First-principles data

formula	symmetry	case	theory	volume [Å³ per atom]	measured
B6N5As	R32	-	rVV10	10.9	-
Ba2NF	P-3m1	+3% biaxial strain in the (0001) plane	CHGNet 0.3.0 (machine-learned potential)	25.1	-
RbLaIrO4	I4mm	+2% biaxial strain in the (100) plane	PBE	14.8	-
CoPtTi2	P4/mmm	-	PBEsol	14.0	-
CdGeTi2O6	R3	-	r²SCAN	12.2	-
2H-WSSe	P6_3mc	-1% biaxial strain parallel to (0001)	GFN1-xTB (tight binding)	17.5	-
Sn4S7Se	Cm	-1.5% biaxial strain parallel to (100)	PBE+D3(BJ)	22.5	-
zinc metasilicate (ZnSiO3)	C2/m	-	PBE	9.8	ZnSiO3 (C2/c): volume = 11.05 Å³/atom (diffraction)
AuPd	R-3m	-0.5% biaxial strain parallel to (10-10)	PET-OMAD-S (machine-learned potential)	15.6	-
Mo3WHf2N6	P3m1	at a pressure of 1.5 GPa	PBEsol	10.4	-
PtBaSi3	I4mm	-	RPBE	20.5	-
alpha-tungsten diphosphide	-	-	SevenNet-0 (machine-learned potential)	14.9	volume = 14.60 Å³/atom (diffraction)